With PBEsol+DMFT, we obtain for Pd₂PtSi₄ (R3̄m) (P = 3 GPa) a long-time d-shell moment in the paramagnet (maximum over sites) of 0.012 Bohr magnetons, a largest equal-time local magnetic moment of any d shell of 0.784 Bohr magnetons and a mass enhancement factor of 1.006.
With WC, we obtain for CoSc₄ (I4/m) a calculated VBM–CBM gap of 0.00 eV.
With r²SCAN+D3(BJ)-ATM, we obtain for Ba3Sc2Cu2O5S2 (I4/mmm) (-2.25% uniaxial strain along [001]) a V/N of 16.3 Å³ per atom.
With GGA-PBEsol, we obtain for platinum digermanide (Pnnm) (biaxial ε∥ = +1%, (001) plane) (remark: without LO-TO splitting) a top zone-centre optical mode of 248 1/cm.
With HSE, we obtain for AlBN₂ (Pm) (uniaxial [100] strain of -1%) a calculated VBM–CBM gap of 2.57 eV.
With r²SCAN, we obtain for In₇NP₆ (I4̄m2) a lowest zone-center optical phonon frequency (negative if imaginary) of 42.53 1/cm.
With BEEF-vdW, we obtain for Nb₂Ta₂CN₃ (Amm2) a DOS near EF (about ±0.2 eV) of 0.419 states/eV per atom.
Calculations on CdHf₅ (P4/mmm) (uniaxial [100] strain of -1%) with r²SCAN+SOC yield a DOS near EF (about ±0.2 eV) of 1.067 states/eV per atom, a total energy per atom referenced to zero strain of 0.714 meV/atom and an applied uniaxial stress (σ > 0 for tension) of -1.149 GPa.
With GGA-PBEsol, we obtain for Al₃Zr₂ (P4/m) a ΔEf of -0.50 eV/atom. Experiment gives Al3Zr2 (orthorhombic Al3Zr2 type (oF40), Fdd2) a formation enthalpy of -298 kJ/mol (298 K, solution calorimetry in liquid Al).
Calculations on W₃Ti₂ (R3̄m) with r²SCAN yield a unit cell dimension a of 4.485 Å, a unit-cell parameter c of 13.72 Å, a ρ_calc of 13.49 g/cm^3, a ⟨dNN⟩ of 2.702 Å, a minimum first-shell coordination distance d_min of W of 2.656 Å and a maximum distance from W to its first-shell neighbors of 2.790 Å.
Calculations on TaPt (Pmma) (-1% uniaxial strain along [001]) with GGA-PBEsol yield a lowest zone-center optical phonon frequency (negative if imaginary) of 68.43 1/cm.
With r²SCAN+rVV10, we obtain for ilmenite-type magnesium metastannate a calculated Eg^dir of 3.735 eV.
Calculations on Sc₅LaO₉ (Cm) (uniaxial [010] strain of -1.6%) with r²SCAN yield a lowest zone-center optical phonon frequency (negative if imaginary) of 98.66 1/cm, a relative permittivity εr (electronic contribution, averaged over directions) of 4.623 and a directionally averaged long-wavelength refractive index of 2.150.
With GGA-PBEsol, we obtain for Al₂Cu₂Pt₃Ag (Fmmm) a polycrystalline transverse sound velocity of 2.431 km s⁻¹ and an elastic Debye temperature θD of 337.8 K.
Calculations on NiAs-type barium oxide (uniaxial [11̄00] strain of +2.4%) with B3LYP (remark: without LO-TO splitting) yield a top zone-centre optical mode of 423 1/cm. In experiments on unstrained BaO (Fm-3m), the highest zone-centre phonon is 146 cm⁻¹ (infrared TO mode).
With PBEsol+DMFT, we obtain for cobalt monoboride (P6₃/mmc) a long-time d-shell moment in the paramagnet (maximum over sites) of 0.021 Bohr magnetons, a largest equal-time local magnetic moment of any d shell of 1.399 Bohr magnetons and a mass enhancement factor of 1.222.
With r²SCAN+D3(BJ)-ATM, we obtain for Y5Ta2O12 (C2/m) (remark: doubtful: a missing or small moment may come from starting with too little spin, or none) a DOS near EF (about ±0.4 eV) of 0.066 states/eV per atom.
Calculations on YZn₂ (Fd3̄m) with DFT-LDA yield a V/N of 17.4 Å³ per atom.
With HSE, we obtain for Mo₂TiZrSi₄ (Pm) (remark: doubtful: it includes the strain energy of another functional's geometry) a ΔEf of -0.56 eV/atom.
With r²SCAN+rVV10+SOC, we obtain for ZnHg₂PbTe₄ (Pmm2) a ΔEf of -0.22 eV/atom.
Calculations on SnGa₂ZnN₄ (I4̄) with AM05 (remark: doubtful: it includes the strain energy of another functional's geometry) yield a ΔEf of -0.24 eV/atom.
With GGA-PBEsol, we obtain for ordered InP₀.₇₅As₀.₂₅ (R3̄m) a ΔEf of -0.04 eV/atom.
Calculations on SnSb₂Te₄ (R3̄m) with r²SCAN+rVV10 (remark: without LO-TO splitting) yield a top zone-centre optical mode of 168 1/cm. In the lab, SnSb2Te4 (R-3m) shows a highest zone-centre phonon of 160.9 cm⁻¹ (Raman scattering).
Calculations on lithium hexafluorotitanate (P3̄1m) with r²SCAN yield a calculated VBM–CBM gap of 5.22 eV.